1. Ti₂TaRu₆Al₃ (#164): GGA-PBEsol single-crystal elastic constant C33 379.5 GPa, single-crystal elastic constant C44 102.9 GPa, Voigt-Reuss-Hill Poisson ratio ν_VRH 0.307, polycrystalline longitudinal sound velocity 6.279 km s⁻¹, transverse wave speed cT in a polycrystalline solid 3.312 km s⁻¹, ΘD (elastic) 458.4 K
2. SrPdF₄ (#140): DD-RSH-CAM theoretical E_LUMO − E_HOMO 7.677 eV
3. V₆IrNi (#200), ruthenium substituting for iridium, 1/4 substitution: HSE substitution energy 0.87 eV
4. KBiSe₂ (#160): GGA-PBEsol electron band mass 0.17 m_e
5. U₂Pd₂In (#127): SOGGA DOS near EF (about ±0.2 eV) 2.802 states/eV per atom, degree of spin polarisation around EF 69.57 %, largest local magnetic moment (spin contribution) 1.947 μ_B [experimental value: ordered moment = 1.4 μB (for U)]
6. HgI2Cl (P1): DFT-LDA theoretical widest band gap in the vicinity of the Fermi level 1.631 eV, theoretical E_LUMO − E_HOMO 1.631 eV
7. Tl2CN2 (P-1), neutral Tl vacancy (site 2 of 3), 30-atom cell, from the pure elements: r2SCAN+SOC energy of formation 1.50 eV
8. TaW₂SnS₈, phosphorus substituting for sulfur (next to 3 W) in a sheet, 1/32 substitution: r2SCAN+SOC WF 5.95 eV
9. NbRu₃(0001) surface (#194), slab thickness = 6.5 Å: rVV10 DOS near EF (about ±0.2 eV) 1.251 states/eV per atom
10. YbHg₃(101̄0) surface (#194), slab thickness = 11.2 Å: GGA-PBEsol WF 3.31 eV
11. IrMoO₅ (#38), tantalum substituting for iridium, 1/4 substitution: r²SCAN (remark: doubtful: the cell isn't fully relaxed) substitution energy -7.87 eV
12. Zr₃N₂ (#167): DFT-LDA DOS near EF (about ±0.4 eV) 0.507 states/eV per atom
13. Ir₇In (#225), neutral iridium vacancy (next to 2 In and 10 Ir), 32-atom simulation cell, Ir-rich chemical potentials: PET-OMAD-S (machine-learned potential) energy of formation 1.53 eV
14. Cu₂HgSiS₂Se₂ (#5), neutral sulfur vacancy, 32 atoms per supercell: r²SCAN mean outward NN displacement Δr around the defect 0.366 Å, displacement d_max of the most displaced host atom 2.137 Å
15. ZnSe (zinc(II) selenide) (#136), (101) slab, slab thickness = 10.4 Å: r²SCAN mean nearest-neighbour distance 2.384 Å, vertical distance between the film's topmost and bottommost nuclei 8.755 Å, shortest interatomic distance d_min 2.338 Å
16. Nb₂CN (#36), arsenic substituting for nitrogen, 1/8 substitution: HSE03 DOS near EF (about ±0.4 eV) 0.453 states/eV per atom